Simulation summary

Na3In2 [I213] | DFT (r2SCAN) | ΔE$_{f}$ -0.08 eV/atom
chalcopyrite InLiS$_{2}$ [I$\bar{4}$2d, #122] | r²SCAN+rVV10 | calculated energy band gap 2.69 eV [observed: InLiS2 (Pna21): band gap = 3.56 eV (298 K)]
FeSnSe3 [C222] | HSE06+D3 | calculated energy band gap 1.93 eV
monoclinic Ga$_{4}$FeNaO$_{8}$ [P2/m, #10] | LDA+U, by the generalised Bloch theorem | real-space period of the spiral magnetic order using the generalised Bloch theorem 8 Å
orthorhombic NbBiO$_{4}$ [C222$_{1}$, #20] | a learned potential, on a structure that the potential relaxed and DFT didn't | V$_{MLIP}$ (MLIP-relaxed geometry, not DFT-relaxed) 17.58 Å3/atom | MLIP formation energy (MLIP-relaxed structure, no DFT relaxation) -2.057 eV/atom | energy relative to competing phases from a machine-learning potential, on a geometry optimized with the potential but not with DFT 183 meV/atom [observed: NbBiO4 (P-1): volume = 13.55 Å³/atom (diffraction)]
monoclinic BNO$_{4}$ [P2$_{1}$, #4], (10$\bar{2}$) slab | r²SCAN+rVV10 (remark: perhaps lowered by a distortion) | surface energy σ 0.18 J/m²
Y4B [P21/m] | DFT (r2SCAN) (remark: the magnetic order is undecided) | magnetic moment 0.28 Bohr magnetons per atom
hexagonal CmB$_{2}$ [P6/mmm, #191] | DFT (r2SCAN) | mass per unit volume 11.90 g/cc | cohesive energy 5.81 eV/atom | electronic density of states at the Fermi level N(E$_{F}$) 0.333 per eV per atom
monoclinic W$_{2}$In$_{2}$O$_{5}$ [P2$_{1}$/c, #14] | DFT (r2SCAN) | volume 14.7 Å3/atom
AmCo2 [I41/amd] | DFT (r2SCAN) | maximum on-site magnetic moment 6.39 Bohr magnetons | μ_0M_s 1.01 T | magnitude of the spin polarisation of the Fermi-level density of states 86 % | energy of the lowest non-ferromagnetic order relative to the ferromagnetic state 83 meV per magnetic atom
monoclinic CrFeO$_{3}$ [C2/m, #12] | r²SCAN+U | mass per unit volume 4.79 g/cc | energy relative to the most stable decomposition products 38 meV/atom [observed: CrFeO3 (R-3c): density = 5 g/cm³]
FeRu2B [P-6m2] | DFT (r2SCAN) | maximum on-site magnetic moment 3.06 Bohr magnetons | μ_0M_s 0.00 T | magnitude of the spin polarisation of the Fermi-level density of states 0.00 % | energy of the lowest non-ferromagnetic order relative to the ferromagnetic state -183.7 meV per magnetic atom
TaPtCu [Pnma] | DFT (r2SCAN) | elastic shear modulus 81 GPa | E 217 GPa
LiCo5Mn6Si12N24 [P1] | DFT (r2SCAN) | ΔE$_{f}$ -0.90 eV/atom
triclinic IrAl$_{2}$O$_{5}$ [P$\bar{1}$, #2] | DFT (r2SCAN) | magnetic moment 0.00 Bohr magnetons per atom
tetragonal GaFe [P4/mmm, #123] | DFT (r2SCAN) | ΔE$_{f}$ -0.10 eV/atom
orthorhombic Ba$_{3}$SiO [Pnma, #62] | hybrid DFT (HSE06) | calculated energy band gap 0.67 eV [observed: band gap = 0.62 eV (orthorhombic inverse perovskite, ceramic, 300 K, diffuse reflectance)]
tetragonal AgNaF$_{4}$ [I4/mcm, #140] | DFT (r2SCAN) | magnetic moment 0.00 Bohr magnetons per atom
trigonal Zr$_{5}$CaC$_{3}$ [P$\bar{3}$m1, #164] | DFT (r2SCAN) | ΔE$_{f}$ -0.67 eV/atom
trigonal Al$_{3}$MgO [P3m1, #156] | DFT (r2SCAN) | mass per unit volume 2.80 g/cc | energy relative to the most stable decomposition products 118 meV/atom | cohesive energy 4.14 eV/atom | electronic density of states at the Fermi level N(E$_{F}$) 0.23 per eV per atom
rhombohedral GaInSe$_{2}$ [R3m, #160] | hybrid DFT (HSE06) | calculated energy band gap 1.27 eV
rhombohedral Cs$_{4}$LiMgFe$_{2}$C$_{12}$N$_{12}$ [R$\bar{3}$m, #166], (0001) slab | DFT (r2SCAN) | surface energy σ 0.26 J/m²
orthorhombic TiPb$_{2}$O$_{5}$ [Aea2, #41] | r²SCAN+rVV10 | ΔE$_{f}$ -1.94 eV/atom
orthorhombic NbZr$_{2}$SrN$_{5}$ [Cmc2$_{1}$, #36] | DFT (r2SCAN) | volume 13.2 Å3/atom